DFT results

| Crystal | Symmetry | Case | Theory | Remark | Result | experiment |
|---|---|---|---|---|---|---|
| SnSr2O2SeS | No. 8 | - | PBEsol | - | ε∞ (isotropic average) 5.653; zero-frequency electronic refractive index (directional average) 2.378 | - |
| CoKO2 | No. 129 | (001) plane strained biaxially by +2%, remaining dimensions unchanged | r2SCAN | not the ground state | largest single-site spin moment (m_max) 2.798 μB; E(ε) − E(0) 7.683 meV/atom; mean biaxial stress (tension positive) 4.097 GPa | - |
| ordered InP0.75Sb0.25 | No. 160 | - | optPBE-vdW | without LO-TO splitting | highest-frequency Γ mode without LO–TO splitting 298 cm^-1 | - |
| Al8CoFeCr2 | No. 139 | - | AM05 | not the ground state | net magnetization 0.36 μB/atom | - |
| cotunnite-type ZrO2 | - | - | r2SCAN | - | static relative permittivity 27.9 | ZrO2 (phase not stated): static permittivity = 25 |
| NaFr2H3 | No. 139 | - | LDA+SOC | - | Hill-averaged shear modulus GH 11.09 GPa; E_Hill 26.31 GPa; second-order elastic constant C11 23.29 GPa; second-order elastic constant C12 9.00 GPa; second-order elastic constant C13 6.51 GPa | - |
| hexagonal InSc3 | - | - | PET-OMAD-S (machine-learned potential) | - | lowest Γ-point phonon frequency excluding acoustic modes (imaginary reported as negative) 90.42 cm^-1 | - |
| Sn2C9Si | P3m1 | - | HISS | - | cell volume per atom 9.6 A^3/atom | - |
| GaIn2AsPSb | No. 8 | - | r2SCAN | - | unit-cell edge length a 14.14 Å; lattice constant b 4.261 Å; unit-cell parameter c 6.044 Å; theoretical density 5.301 g/cm³; nearest-neighbor distance averaged over all atoms 2.507 Å; conventional unit cell angle β 114.9 deg | - |
| Hg3Cd3S2Se4 | No. 1 | - | GAM | - | heat of formation -0.29 eV per atom | - |
| AlCa4As | No. 123 | - | PBEsol | - | cell volume per atom 31.2 A^3/atom | - |
| LiRb2AsF6 | No. 225 | - | r2SCAN+D3(BJ)-ATM | - | cell volume per atom 14.4 A^3/atom | - |
| InPd7 | No. 139 | uniaxial strain ε = +3% along [100] | HSE06 | - | cell volume per atom 15.4 A^3/atom | - |
| W-phase Zn2YMg | - | - | r2SCAN | - | heat of formation -0.37 eV per atom | - |
| CdMn4Nb | No. 216 | - | r2SCAN | - | density of states within about 0.2 eV of the Fermi energy 0.491 states/eV per atom; spin polarization around the Fermi energy 11.02 %; largest single-site spin moment (m_max) 3.772 μB | - |
| Ga6PAs5 | P-4m2 | - | LDA | - | computed lowest direct bandgap 0.485 eV | - |
| ZrSrO3 | No. 62 | +1% biaxial strain parallel to (001) | r2SCAN | without LO-TO splitting | highest-frequency Γ mode without LO–TO splitting 776 cm^-1 | - |
| MoTa7 | No. 65 | - | PBEsol | - | Debye temperature from elastic constants 264.4 K | - |
| Cu2PdZr2 | No. 139 | - | PBEsol | - | density of states within about 0.2 eV of the Fermi energy 0.838 states/eV per atom; Hill-averaged shear modulus GH 26.29 GPa; E_Hill 74.10 GPa; second-order elastic constant C11 140.2 GPa; second-order elastic constant C12 128.6 GPa; second-order elastic constant C13 147.2 GPa | - |
| Mo3Zr3C4 | No. 5 | - | PBEsol | - | bulk modulus B 244 GPa | - |
| Zn2SiO4 | No. 121 | - | LDA | - | heat of formation -2.31 eV per atom | Zn2SiO4 (willemite, R-3): formation enthalpy = -1636.5 kJ/mol (298 K) |
| B2 CuPd | No. 221 | (111) plane strained biaxially by -1.5%, remaining dimensions unchanged | PBEsol | - | computed band gap 0.00 eV | unstrained CuPd (Pm-3m): band gap = 0 eV (metallic, no gap) |
| Mn3MgOTe3 | No. 5 | - | PBEsol | doubtful | largest single-site spin moment (m_max) 3.751 μB | - |
| BeZn2SeTeS | Cm | - | DD-RSH-CAM | - | computed band gap 2.89 eV | - |
| In4SnTe7 | No. 164 | - | LDA | - | heat of formation -0.25 eV per atom | - |
| IrRh3 | No. 221 | +3% uniaxial deformation along [001], cell otherwise fixed | HSE06 | - | density of states within about 0.2 eV of the Fermi energy 0.916 states/eV per atom; average Fermi velocity 6.303 10⁵ m/s; E(ε) − E(0) 18.93 meV/atom; uniaxial tensile stress (negative in compression) 14.35 GPa | - |
| VRu2Zn | P4/mmm | at 12 GPa | HSE06 | without LO-TO splitting | highest-frequency Γ mode without LO–TO splitting 317 cm^-1 | - |
| Mo6Ta4TiZr | No. 12 | - | optB88-vdW | - | density of states within about 0.4 eV of the Fermi energy 1.030 states/eV per atom | - |
| Nb3Mo3PtAl | Pmm2 | - | PBEsol | - | Debye temperature from elastic constants 400.9 K | - |
| InCu2LaO4 | No. 164 | +1.5% biaxial strain parallel to (0001) | HISS+SOC | - | computed band gap 2.35 eV | - |
| SnGe4C | No. 119 | +0.75% biaxial strain parallel to (001) | r2SCAN | - | lattice strain Δd/d0 of the (001) planes -0.584 % | - |
| Sb3AlNAs3 | No. 8 | - | r2SCAN | doubtful: it relaxed to a cell whose proportions differ from the given one's by over 8% | cell volume per atom 26.0 A^3/atom | - |